First-principles data

Y<sub>2</sub>CN<sub>2</sub>O<sub>2</sub> in P-3m1, No. 164, +3% biaxial strain in the (0001) plane by PET-OMAD-S (machine-learned potential) -> average volume per atom 14 Å³/atom
BaHgSe<sub>2</sub> in Amm2, No. 38 by PET-MAD-S 1.6 (machine-learned potential) -> average volume per atom 32 Å³/atom [experiment: BaHgSe2 (Pmc21): volume = 30.76 Å³/atom (153 K, diffraction)]
ordered CdSe<sub>0.5</sub>Te<sub>0.5</sub> in R3m, No. 160, -1% uniaxial strain along [0001] by bond-order (force field) -> average volume per atom 30 Å³/atom
Na<sub>2</sub>Ga<sub>2</sub>SeTe<sub>3</sub> in C2, No. 5 by r²SCAN -> average volume per atom 32 Å³/atom
W<sub>3</sub>Co in Pm-3n, No. 223 by GGA-PBEsol -> average volume per atom 14 Å³/atom
CaYPt<sub>2</sub> in Fm-3m, No. 225 by r²SCAN+SOC -> average volume per atom 21 Å³/atom
CaHg<sub>3</sub>F<sub>8</sub> in Pm-3m, No. 221 by r²SCAN -> average volume per atom 14 Å³/atom
Ba2AuBi in Fm-3m by GGA-PBEsol -> average volume per atom 34 Å³/atom